compound; space group; case; method; result; experiment
orthorhombic mercury zinc oxide Hg2ZnO3; Cmc2_1; -; r2SCAN; "average Hg Bader charge 0.95 e; average Zn Bader charge 1.31 e; average O Bader charge -1.07 e"; -
tetragonal BaPtAl3 intermetallic; I4mm; -; r2SCAN; "Ba 5d PDOS at E_F (states/eV/Ba atom) 0.57; Pt 5d PDOS at E_F (states/eV/Pt atom) 0.24; Al 3p PDOS at E_F (states/eV/Al atom) 0.42"; -
tetragonal NaLiPo; P4/nmm; -; r2SCAN+rVV10; "bulk-to-shear modulus ratio 1.63; P-wave velocity V_P 2.89 km s⁻¹; transverse sound velocity 1.68 km s⁻¹; Debye velocity 1.86 km s⁻¹; Debye temperature (Θ_D) 186 K; κ_L,min 0.39 W/mK"; -
orthorhombic Cu2At3; Imm2; -; r2SCAN+rVV10; "per-atom electron population of the occupied Cu(3d) states 9.8; copper 3d band centre (filled states only, Fermi level at zero) -1.90 eV; per-atom electron population of the occupied At(6p) states 5.3; astatine 6p band centre (filled states only, Fermi level at zero) -2.59 eV"; -
monoclinic In2UBr4F2; C2/m; -; r2SCAN+rVV10; "opposite-spin valence band edge below the VBM 0.77 eV; spin splitting between the conduction band edges 0.50 eV"; -
monoclinic Ce2VO2Se2; C2/m; -; HSE06; calculated minimum direct band gap 2.13 eV; -
tetragonal MgTaCo2 intermetallic; P4/mmm; -; r2SCAN; magnetization M 0.00 Bohr magnetons per atom; -
orthorhombic Fe2NiAl intermetallic; Immm; -; r2SCAN; "magnetisation μ_0M 1.39 T; spin polarization at E_F -38 %"; Fe2NiAl (inverse Heusler, Hg2CuTi type, F-43m): saturation moment per atom = 1.115 μB (SQUID magnetometry)
CsPb2F7; Cmmm; -; r2SCAN; "wavelength of the reflectance dip 530 nm; minimum reflectance of the dip 2 %"; -
Sr2CuSbS5; Cmc21; -; r2SCAN; formation energy from the elements -1.18 eV per atom; -
orthorhombic CaPd6Au6 intermetallic; Immm; -; r2SCAN; "average atomic basin volume of calcium from Bader analysis 13.5 Å^3; average atomic basin volume of palladium from Bader analysis 15.8 Å^3; average atomic basin volume of gold from Bader analysis 20.1 Å^3"; -
Sc4Cr2Al3C3; C2/c; -; r2SCAN; "per-atom electron population of the occupied C(2p) states 3.3; carbon 2p band centre (filled states only, Fermi level at zero) -3.15 eV"; -
hexagonal lanthanum copper silicide LaCuSi; P-6m2; -; r2SCAN; "average atomic basin volume of lanthanum from Bader analysis 22.5 Å^3; average atomic basin volume of copper from Bader analysis 18.2 Å^3; average atomic basin volume of silicon from Bader analysis 23.5 Å^3"; -
CoPd; Cmcm; -; r2SCAN; crystallographic density D_x 10.5 g/cm3; -
monoclinic potassium bismuth zinc oxide K3BiZn2O6; C2/m; -; HSE06; "calculated minimum direct band gap 3.05 eV; calculated fundamental gap including spin–orbit effects 2.93 eV; calculated spin-orbit-corrected direct band-gap energy 3.08 eV"; -
orthorhombic potassium thallium antimonide KTl2Sb; Cmcm; 121Sb Mössbauer spectrum; r2SCAN+rVV10; "Sb Mössbauer isomer shift with respect to InSb -1.23 mm/s; eQV_zz(Sb) 7.95 mm/s; antimony electric field gradient (V_zz) -18.1 ×10²¹ V/m²; η of the EFG at Sb 0.59"; -